{"formula": "NiSbO2", "sg": "C2221", "case": "(110) surface, 8.8 Å film", "xc": "PBEsol+U", "largest local spin magnetic moment μ_spin [μB]": 0.987}
{"formula": "MoTe₂", "sg": "P6̄m2", "case": "As replacing Te (As_Te) (site 2 of 3), 4.17% As doping", "xc": "r2SCAN+rVV10", "largest local spin magnetic moment μ_spin [μB]": 0.233}
{"formula": "double perovskite MnNiO₆Sm₂", "xc": "DFT (PBEsol)", "largest local spin magnetic moment μ_spin [μB]": 5.020}
{"formula": "Co₂SiTi", "case": "thin film exposing the (110) face, thickness of about 8 Å, with substitution of the outermost Co by Ni", "xc": "DFT (PBEsol)", "remark": "doubtful", "largest local spin magnetic moment μ_spin [μB]": 0.794}
{"formula": "O₁₄P₄SrV₂", "sg": "P1̄", "xc": "r2SCAN meta-GGA", "largest local spin magnetic moment μ_spin [μB]": 1.876}
{"formula": "CdI₄V", "case": "2D slab", "xc": "r2SCAN+D3(BJ)-ATM", "largest local spin magnetic moment μ_spin [μB]": 2.796}
{"formula": "double perovskite La₂LiO₆Re(010)", "case": "5.7-Å-thick slab", "xc": "DFT (PBEsol)", "largest local spin magnetic moment μ_spin [μB]": 0.000}
{"formula": "LiMnO₄P", "sg": "Cmcm", "xc": "BLYP", "remark": "not the ground state", "largest local spin magnetic moment μ_spin [μB]": 4.500, "measured": "LiMnO4P (Pnma): ordered moment = 4.29 μB (for Mn)"}
{"formula": "CdF₆NiRb₂", "sg": "Fm3̄m", "xc": "DFT-LDA", "remark": "not the ground state", "largest local spin magnetic moment μ_spin [μB]": 1.646}
{"formula": "Gd2S3", "sg": "Pnma", "xc": "r2SCAN meta-GGA", "largest local spin magnetic moment μ_spin [μB]": 6.766}
{"formula": "CoSSe(001)", "sg": "P2₁3", "case": "5.6-Å-thick slab", "xc": "PBEsol+SOC", "largest local spin magnetic moment μ_spin [μB]": 0.893, "max. abs. orbital moment on a single atom [μB]": 0.084}
{"formula": "AgAsCuO₄", "sg": "I4̄", "xc": "r2SCAN meta-GGA", "largest local spin magnetic moment μ_spin [μB]": 0.660}
{"formula": "Ba2IrO4", "sg": "P4/mmm", "xc": "r2SCAN+rVV10", "remark": "not the ground state", "largest local spin magnetic moment μ_spin [μB]": 1.347, "measured": "Ba2IrO4 (I4/mmm): ordered moment = 0.34 μB (for Ir, muon spin rotation)"}
{"formula": "CrRbSe₂(112̄0)", "sg": "R3̄m", "case": "7.6-Å-thick slab", "xc": "r2SCAN+rVV10", "largest local spin magnetic moment μ_spin [μB]": 3.189}
{"formula": "Nb₂ReSe₈W", "sg": "Pmm2", "case": "neutral Se vacancy (V_Se) (site 3 of 4), 24-atom supercell", "xc": "r2SCAN+rVV10", "largest local spin magnetic moment μ_spin [μB]": 0.527}
{"formula": "ordered Hf₀.₅Zr₀.₅SnSe₄", "sg": "P3̄m1", "case": "P replacing Se (P_Se) (site 2 of 4), 1 out of 24", "xc": "r2SCAN+D3(BJ)", "largest local spin magnetic moment μ_spin [μB]": 0.144}
{"formula": "BaRuO4", "sg": "I41/a", "xc": "AM05", "remark": "not the ground state", "largest local spin magnetic moment μ_spin [μB]": 1.016}
{"formula": "Cr₃Cs₂KTe₆", "sg": "C2/m", "xc": "HSE06 hybrid DFT", "largest local spin magnetic moment μ_spin [μB]": 3.433}
{"formula": "palmierite-type O₈Sr₃V₂", "case": "Al replacing vanadium (Al_V), 12.5% Al doping", "xc": "vdW-DF-cx", "remark": "doubtful: the cell's symmetry or starting geometry may have kept it from a lower structure", "largest local spin magnetic moment μ_spin [μB]": 0.480}
{"formula": "FeNbO₆Sr₂(010)", "sg": "P2₁/c", "case": "11.1-Å-thick slab", "xc": "r2SCAN+rVV10", "remark": "not the ground state", "largest local spin magnetic moment μ_spin [μB]": 3.973}
{"formula": "Ruddlesden–Popper O₇Sr₃V₂", "case": "Br replacing O (Br_O) (site 2 of 3), 1 out of 28", "xc": "r2SCAN meta-GGA", "remark": "doubtful: two programs disagree under PBEsol", "largest local spin magnetic moment μ_spin [μB]": 1.087}
{"formula": "NdO₄Sc", "sg": "Cm", "xc": "r2SCAN meta-GGA", "largest local spin magnetic moment μ_spin [μB]": 2.873, "mixing enthalpy with respect to C2/m ScO₂ and C2/m NdO₂ [meV atom⁻¹]": 73.25}
{"formula": "Co₂NiRu(112̄0)", "sg": "P6̄m2", "case": "7.7-Å-thick slab", "xc": "HSE06 hybrid DFT", "remark": "doubtful: the run may have ended in a false, metastable or unconverged electronic or spin state", "largest local spin magnetic moment μ_spin [μB]": 2.172}
{"formula": "FeGeOSe", "sg": "Pca2₁", "xc": "vdW-DF-cx", "remark": "not the ground state", "largest local spin magnetic moment μ_spin [μB]": 3.490}